First-principles data

rVV10 run on A15 Cr₃Pt, starting from the P42/mmc structure finished: average volume per atom = 12.9 Å³/atom; vs measured: volume 13.08 Å³/atom (diffraction)
AM05 run on Cu₂HgPbTe₄ (I-42m, #121) finished: average volume per atom = 31.3 Å³/atom
DFT-PBEsol run on PtNi₃SiGe₃ (Pm, #6) finished: average volume per atom = 13.6 Å³/atom
PBE+U run on BaYCr2O6 (P-1) finished: average volume per atom = 12.0 Å³/atom
PET-OMat-S (machine-learned potential) run on Hg7S6Se (Imm2) finished: average volume per atom = 27.5 Å³/atom
DFT-PBE run on TaSi₇C₈ (P3m1, #156) finished: average volume per atom = 11.0 Å³/atom
PET-OMAD-S+D3(BJ) (machine-learned potential) run on WMoO₄ (Cm, #8), pressurized to 2 GPa finished: average volume per atom = 10.9 Å³/atom
DFT-PBEsol run on niobium hemicarbide (P-3m1, #164), under biaxial strain of +2.4% in the (0001) plane finished: average volume per atom = 14.3 Å³/atom
DFT-PBEsol run on TaNbO₅ (P2/m, #10), under biaxial strain of -0.5% in the (010) plane finished: average volume per atom = 12.2 Å³/atom
DFT-PBEsol run on Cu₂InGaTe₄ (I-4, #82) finished: average volume per atom = 28.1 Å³/atom
DFT-PBEsol run on BaMnAsBi (I4/mmm, #139) finished: average volume per atom = 27.2 Å³/atom
GFN1-xTB (tight binding) run on GaAl₄As₄Sb (R3m, #160) finished: average volume per atom = 22.9 Å³/atom
EAM (force field) run on AgAl (R-3m) finished: average volume per atom = 16.7 Å³/atom; vs measured: volume 17.18 Å³/atom (diffraction)
DFT (r2SCAN) run on hafnium monosilicide (Cmmm, #65) finished: average volume per atom = 17.4 Å³/atom; vs measured: HfSi (Pnma): volume 16.97 Å³/atom (diffraction)
DFT-PBE run on NiCu₇ (Cmmm, #65), pressurized to 16 GPa finished: average volume per atom = 10.9 Å³/atom
PET-MAD-S 1.6 (machine-learned potential) run on SnSi₃O₈ (Pmm2, #25), uniaxial strain ε = +1% along [001] finished: average volume per atom = 8.9 Å³/atom
DFT-PBE run on wurtzite boron monophosphide finished: average volume per atom = 11.7 Å³/atom; vs measured: BP (F-43m): volume 11.68 Å³/atom (diffraction)
r2SCAN+SOC run on yttrium metaborate (Ibam, #72), under biaxial strain of -1.2% in the (100) plane finished: average volume per atom = 9.6 Å³/atom
r2SCAN+rVV10 run on Mo3ReTe8 (Pmm2) finished: average volume per atom = 25.6 Å³/atom
DFT-PBE run on hafnium germanate (P-4m2, #115), pressurized to 20 GPa finished: average volume per atom = 9.8 Å³/atom; vs measured: HfGeO4 (I41/a) at ambient pressure: volume 10.34 Å³/atom (diffraction)
DFT (r2SCAN) run on Pb2BiTaO6 (Pmna) finished: average volume per atom = 15.1 Å³/atom
PET-OMat-S (machine-learned potential) run on CdZn₄Se₅ (I-4m2, #119), uniaxial strain ε = +1.6% along [110] finished: average volume per atom = 24.9 Å³/atom
DFT (LDA) run on hexagonal close-packed germanium finished: average volume per atom = 18.2 Å³/atom; vs measured: Ge (Fd-3m): volume 22.64 Å³/atom (298 K, diffraction)
DFT-PBE run on MgZn4S5 (R3m), +3% biaxial strain in the (0001) plane finished: average volume per atom = 21.6 Å³/atom